According to r2SCAN+rVV10, Ra2IrO5 in Pnma, no. 62 has an E_form of -2.05 eV per atom.

According to DFT-r2SCAN, SrLaMnSbO6 in P2_1, no. 4 has a net spin moment of 0.00 μ_B/atom.

According to revTPSS, BaRh2Ge2 in I4/mmm, no. 139 has a mass per unit volume of 7.86 g/cm³ and a DOS(E_F) of 0.25 per eV per atom.

According to r2SCAN+rVV10, Bi2O2(SO4) in C2/c has an E_form of -1.55 eV per atom.

According to r2SCAN+rVV10, Cs2Ba2O3 in R-3m has a modulus of elasticity in shear of 14 GPa and a Young's modulus E of 36 GPa.

At the r2SCAN+rVV10 level, InBi in Fm-3m, no. 225 shows a net spin moment of 0.00 μ_B/atom.

According to DFT-r2SCAN, Li2PbSiO4 in I-42m, no. 121 has a net spin moment of 0.00 μ_B/atom.

At the DFT-r2SCAN level, Sc2Fe in P-1, no. 2 (remark: the magnetic order is undecided) shows a maximum magnetic moment on an individual atom of 2.31 μB, a saturation magnetization of 0.00 T, a modulus of the electron spin polarization P(E_F) of 0.00 % and a FM stabilisation energy against the most favourable competing order of -4 meV per magnetic atom.

According to DFT-HSE06, ilmenite-type ZnTiO3 in R-3 has a B (HSE06) of 191.6 GPa, an elastic shear modulus μ at the HSE06 level of 60 GPa and a modulus of elasticity (HSE06) of 163 GPa.

In the lab, YScO3 (amorphous) shows a band gap of 6.0 eV (film). At the G0W0 with the Bethe-Salpeter equation (from r2SCAN) level, YScO3 in Pnma, no. 62 shows a calculated optical bandgap at the G0W0/BSE level of 6.37 eV, a lowest zero-momentum exciton energy E_X (G0W0/BSE) of 6.41 eV and a calculated E_b of the optical-gap exciton of 0.75 eV.

According to r2SCAN+rVV10, HgCd2SeS2 in Cmc2_1, no. 36 has a net spin moment of 0.00 μ_B/atom.

At the DFT-r2SCAN level, the Mn2Ga3(01-12) surface in P-3m1, no. 164 shows a vacuum work function of 4.43 eV.

According to r2SCAN with spin-orbit coupling in second variation, D023 MnPd3 in I4/mmm has a r2SCAN orbital moment on the atom with the largest magnetic moment of 0.006 μB.

According to DFT-r2SCAN, MgZr2H6 in R-3m, no. 166 has a mean atomic volume of 9.0 Å³/atom.

Experimentally, La3Re2O10 (C2/m) has a volume of 13.31 Å³/atom (diffraction). At the DFT-r2SCAN level, La3Re2O10 in C2/m shows a mean atomic volume of 13.3 Å³/atom.

According to DFT-r2SCAN, AlGeO3 in P-31m, no. 162 has a critical strain at the ideal tensile strength of 16 % and an ideal strength under tension parallel to c of 16.52 GPa.

At the DFT-r2SCAN level, RbIn4 in I4/mmm, no. 139 shows an E_form of -0.24 eV per atom.

According to r2SCANh, FeAsS in P21/c has a net spin moment of 0.00 μ_B/atom.

According to DD-RSH-CAM with spin-orbit coupling, LuSnSbO6 in P312, no. 149 has a calculated bandgap energy of 6.29 eV.

According to r2SCAN+rVV10, In3AlAs4 in P-43m, no. 215 has a modulus of elasticity in shear of 19 GPa and a Young's modulus E of 45 GPa.

At the r2SCAN+rVV10 level, K2NaCl3 in P-3m1, no. 164 shows a net spin moment of 0.00 μ_B/atom.

According to vdW-DF-cx, CaInSb in P4/nmm, no. 129 has an E_form of -0.56 eV per atom.

At the DFT-r2SCAN level, Ti4CrGe3 in P-31m, no. 162 shows a net spin moment of 0.09 μ_B/atom.

According to the RPA on formation and cohesion (on r2SCAN's orbitals), zinc-blende GeSi has a formation energy E_f at the RPA level of 0.00 eV per atom and a RPA cohesive energy of 4.16 eV per atom.